DFT results

Mo3SSe3Te2 in Cm | PBE+D3(BJ) (remark: doubtful) | electron band mass 0.61 m0
In2NP (11-20) in P3m1, film 5.8 angstroms in thickness | DFT-HSE06 | calculated smallest direct gap 1.478 eV
InRbTe2, (101) thin film, roughly 8 Å in thickness, outermost Rb sites occupied by Au | DFT-PBEsol | electron affinity (EA) 4.07 eV
AsGa2InP2 in Imm2 | DFT-PBEsol (remark: without LO-TO splitting) | highest-frequency Γ mode without LO–TO splitting 346 cm⁻¹
Ca8Cl15S in Cm, middle dopant pair | PBE+D3(BJ) | minimum distance between the two sulfur atoms 2.143 Å
Ge5Si6Sn in P31m | DFT-PBE (remark: doubtful: it includes the strain energy of another functional's geometry) | ΔH_f 0.08 eV atom⁻¹
ordered Sb2Se0.5S2.5 in Cm | PET-OMAD-S+D3(BJ) (machine-learned potential) | volume 22.8 Å3/atom
TiNiSi2 in Pmn21, (100) surface, 7.6 Å film | r2SCAN+rVV10 (remark: doubtful: it includes the strain energy of another functional's geometry) | E_surf 1.70 J/m²
BaCaF4 in R-3m, (11-20) surface, 8.3 Å film | PBE0@PBE | calculated smallest direct gap 8.204 eV
Ga6SSe5, freestanding sheet | HSE06@PBE | calculated width of the largest electronic gap close to E_F 2.857 eV | calculated E_LUMO − E_HOMO 2.857 eV
In4AsSb2P in Pm | DFT-PBE | volume 32.2 Å3/atom
ordered Ti0.5Hf0.5Ta0.5Nb0.5O4 in P-1 | DFT-PBE | average distance from Ta to its 6 nearest neighbors 2.016 Å
Sn3GeO8 in Immm, neutral Sn vacancy (site 2 of 2), 24-atom cell, from the pure elements | LAK (remark: doubtful: it includes the strain energy of another functional's geometry) | ΔE_f 12.42 eV
ordered Pt2Ge0.5Si0.5 in C2/m | SCAN | DOS within ~0.4 eV of E_F 0.259 states/eV per atom
zinc-blende gallium nitride (110), film 6.4 angstroms in thickness | DFT-PBEsol | E_surf 1.92 J/m²
HfSn3S8 in R-3m, Bi substituting for S (next to 3 Sn), 1 in 32 | r2SCAN+D3(BJ)-ATM (remark: doubtful) | total magnetic moment per cell 0.500 Bohr magnetons | max. atomic spin moment m_s 0.032 Bohr magnetons
scandium phosphide in P63/mmc | DFT-PBEsol | ΔH_f -1.50 eV atom⁻¹; vs lab value: ScP (Fm-3m): formation enthalpy -343 kJ/mol, or -1.78 eV/atom (298 K, Knudsen effusion at 1767-2209 K)
tungsten ditelluride in R3m, freestanding sheet, 3-layer slab | PBE0@PBE | calculated energy band gap 2.04 eV; vs lab value: WTe2 (1T', 6-layer polytype): band gap 0.06 eV (quantum spin Hall monolayer on bilayer graphene/6H-SiC, scanning tunneling spectroscopy)
IrMn3, (0001) thin film, roughly 8 Å in thickness, outermost Mn sites occupied by Mg | DFT-PBEsol | DOS within ~0.2 eV of E_F 0.989 states/eV per atom
molybdenum diselenide, point defect P_{Se} in a sheet, 7.14% P-doped | DFT-PBEsol | IP 5.31 eV
Hg2Na in P6/mmm | DFT-PBE | DOS within ~0.2 eV of E_F 0.341 states/eV per atom | ⟨v_F⟩ 9.471 10⁵ m/s
ordered InP0.5Sb0.5 in P3m1, point defect V_{Sb}⁰ (site 2 of 2), 32-atom supercell, referenced to the pure elements | rSCAN (remark: doubtful: it includes the strain energy of another functional's geometry) | ΔE_f 1.97 eV
Hf4N8Nb2TaV in Fmm2 | DFT-PBEsol | ΔH_f -1.61 eV atom⁻¹
Zn2SSe in P3m1, neutral S vacancy, 36-atom cell, from the pure elements | PBEsol+D3(BJ) (remark: doubtful: it includes the strain energy of another functional's geometry) | ΔE_f 4.17 eV
manganese selenide (001) in Fm-3m, film 12.8 angstroms in thickness | DFT-r2SCAN | calculated energy band gap 0.00 eV; vs lab value: bulk MnSe (NaCl type, Fm-3m): band gap 2.5 eV
alpha′-CoFe | DFT-PBEsol | DOS within ~0.2 eV of E_F 0.727 states/eV per atom | spin polarisation near the Fermi level -60.80 % | max. atomic spin moment m_s 2.767 Bohr magnetons; vs lab value: ordered moment 2.9 μB (for Fe)
Hf2S3Se3Zr in Cm, freestanding sheet, 3-layer slab | DFT (LDA) | electron affinity (EA) 5.47 eV
CNTaV in Cm | MACE-MPA-0 (machine-learned potential) | volume 10.2 Å3/atom
BrI2Na3 (11-20) in P-6m2, film 6.5 angstroms in thickness | DFT-HSE06 | calculated energy band gap 4.50 eV
C6Si5Sn in P3m1, point defect Al_{Sn}, 1 in every 4 substituted | PBE+D3(BJ) (remark: doubtful: it includes the strain energy of another functional's geometry) | substitutional energy -2.16 eV
CN2Ti3 in P-3m1 | DFT-PBE | compression modulus 267 GPa
InLaPd2 (10-10) in P63/mmc, film 12.0 angstroms in thickness | DFT-PBEsol | vacuum work function 3.38 eV